MACE-MPA-0 (machine-learned potential) gives cadmium hafnate [Cm, #8] a heat of formation of -2.59 eV atom⁻¹.
MACE-MPA-0+D3(BJ) (machine-learned potential) gives HfSi2GeO8 [P-1, #2] a heat of formation of -2.78 eV atom⁻¹.
PBE predicts that anti-NiAs-type rhodium monoboride (remark: doubtful: it includes the strain energy of another functional's geometry) has a heat of formation of -0.38 eV atom⁻¹.
SevenNet-0 (machine-learned potential) predicts that Ti2HfCN2 [Imm2, #44] has a heat of formation of -1.54 eV atom⁻¹.
LDA predicts that TaNbAs3P [Cm] (remark: doubtful: it includes the strain energy of another functional's geometry) has a heat of formation of -0.59 eV atom⁻¹.
PBEsol+D3(BJ)-ATM predicts that GaAl4PAs4 [R3m, #160] has a heat of formation of -0.38 eV atom⁻¹.
LDA predicts that a two-dimensional structure of Mo2Te3S [Cm, #8] (1 monolayer) (remark: doubtful: it includes the strain energy of another functional's geometry) has a heat of formation of -0.43 eV atom⁻¹.
r2SCAN gives CdZnSSe [Pmc21] a heat of formation of -0.82 eV atom⁻¹.
PBE gives intermetallic CoNiAl2 [P4/mmm, #123] (remark: doubtful: it includes the strain energy of another functional's geometry) a heat of formation of -0.60 eV atom⁻¹.
MACE-MPA-0 (machine-learned potential) predicts that GaB5Sb6 [Cm] has a heat of formation of 0.35 eV atom⁻¹.
vdW-DF-C09 predicts that HfVSi4 [Amm2] (remark: doubtful: it includes the strain energy of another functional's geometry) has a heat of formation of -0.46 eV atom⁻¹.
PBE+D3(BJ) gives BiAs3Sb4Se6Te6 [Pm, #6] a heat of formation of -0.15 eV atom⁻¹.
PBE gives LaFeSi (lanthanum iron silicide) [P4/nmm, #129] (remark: doubtful: it includes the strain energy of another functional's geometry) a heat of formation of -0.58 eV atom⁻¹.
r2SCAN+D3(BJ) gives Hf2ZrS2Se4 [P3m1] a heat of formation of -1.67 eV atom⁻¹.
vdW-DF-C09 gives intermetallic AgIn [C2/m, #12] a heat of formation of 0.03 eV atom⁻¹.
SevenNet-l3i5 (machine-learned potential) predicts that intermetallic TaMn2Al [Fm-3m, #225] has a heat of formation of -0.34 eV atom⁻¹.
WC gives yttrium orthoniobate [P2/c, #13] (remark: doubtful: it includes the strain energy of another functional's geometry) a heat of formation of -3.26 eV atom⁻¹.
PET-MAD-S 1.6 (machine-learned potential) gives Sc6Al3InN10 (scandium aluminum indium nitride) [Pm, #6] a heat of formation of -1.70 eV atom⁻¹.
PBE+D2 predicts that Ni2In3 [P-3m1] (remark: doubtful: it includes the strain energy of another functional's geometry) has a heat of formation of 0.00 eV atom⁻¹. Experiment gives it a formation enthalpy of -104 kJ/mol (at 298 K).
PBE gives Si6Sn5Ge [P31m, #157] (remark: doubtful: it includes the strain energy of another functional's geometry) a heat of formation of 0.13 eV atom⁻¹.
SevenNet-l3i5 (machine-learned potential) gives BaSrLa2Cu2B2O10 [P4, #75] a heat of formation of -2.48 eV atom⁻¹.
PBE predicts that CdHgSeTe [P3m1] has a heat of formation of -0.36 eV atom⁻¹.
PBE gives AgTiGe [P-62m] a heat of formation of -0.19 eV atom⁻¹.
LDA predicts that Fe2Pt3Ni3 [Pmm2] (remark: doubtful: it includes the strain energy of another functional's geometry) has a heat of formation of -0.09 eV atom⁻¹.
LDA predicts that Si3C2Ge [P3m1, #156] (remark: doubtful: it includes the strain energy of another functional's geometry) has a heat of formation of 0.43 eV atom⁻¹.
MACE-MPA-0 (machine-learned potential) predicts that SrHfCO [R3m, #160] has a heat of formation of -1.48 eV atom⁻¹.
PBE gives HfTiSi2 (hafnium titanium silicide) [Pmn21, #31] (remark: doubtful: it includes the strain energy of another functional's geometry) a heat of formation of -0.79 eV atom⁻¹.
PET-MAD-S 1.6+D3(BJ) (machine-learned potential) predicts that In2TeSe [Cm] has a heat of formation of -0.56 eV atom⁻¹.
PET-OMat-S (machine-learned potential) predicts that intermetallic Ag2NiSn [P4/nmm, #129] has a heat of formation of -0.03 eV atom⁻¹.
PBE+D3(BJ) predicts that LaAsI6 [R3, #146] has a heat of formation of -1.16 eV atom⁻¹.
SevenNet-l3i5 (machine-learned potential) predicts that Hf5N5SO [Cm, #8] has a heat of formation of -1.85 eV atom⁻¹.
LDA gives Al6Ga2P7Sb [Cm] (remark: doubtful: it includes the strain energy of another functional's geometry) a heat of formation of -0.46 eV atom⁻¹.